Simulation summary

compound & symmetry & case & theory & remark & theoretical energy gap [eV] & measured \\
\hline
VNb2Mo3S12 & - & isolated sheet, -3% biaxial strain in its plane & GFN1-xTB (tight binding) & - & 0.00 & - \\
β-tridymite SiO2 & P63/mmc, No. 194 & - & r²SCAN & - & 6.03 & SiO2 (P3221): optical gap = 9.65 eV (low-loss EELS onset) \\
CrMo2WN4 & P3m1, No. 156 & -3% uniaxial strain along [0001] & GGA-PBEsol & - & 0.00 & - \\
LiPt6Pd & P4/mmm & -3% uniaxial strain along [001] & GGA-PBE & - & 0.00 & - \\
MoZrK2O6 & P4/mmm, No. 123 & - & GGA-PBEsol & - & 0.00 & - \\
PdCo & Pm-3m, No. 221 & on the lattice of CoFe & r2SCAN+rVV10 & - & 0.00 & unstrained Pd0.5Co0.5 (alloy): band gap = 0 eV (metallic, no gap) \\
MnFeSSe & - & sheet, -2.4% uniaxial strain in its plane, at right angles to a shortest lattice vector & GGA-PBEsol & doubtful & 0.00 & - \\
Hf2GeSiO8 & I-4, No. 82 & -3% biaxial strain in the (110) plane & HSE06@PBE & - & 6.36 & - \\
LaSi2TaO8 & I-4m2, No. 119 & - & GGA-PBEsol & - & 3.02 & - \\
Sn2Au2CuAg & Cmcm, No. 63 & - & GGA-PBE & - & 0.00 & - \\
Y3Sc2In3N8 & Pm & - & HSEsol & - & 2.25 & - \\
W2InAgO8 & I-4, No. 82 & - & GGA-PBE & - & 0.84 & W2InAgO8 (phase not stated): band gap = 3.12 eV \\
Zn5S4Se & R3m, No. 160 & - & LDA & - & 1.78 & - \\
Ga4B3Sb7 & R3m, No. 160 & - & r²SCAN & - & 0.00 & - \\
GaMn3N & Pm-3m, No. 221 & - & HSE & - & 0.00 & - \\
InGa2As2Sb & I-4m2 & +1.2% shear strain between [110] and [001] & LDA & - & 0.00 & - \\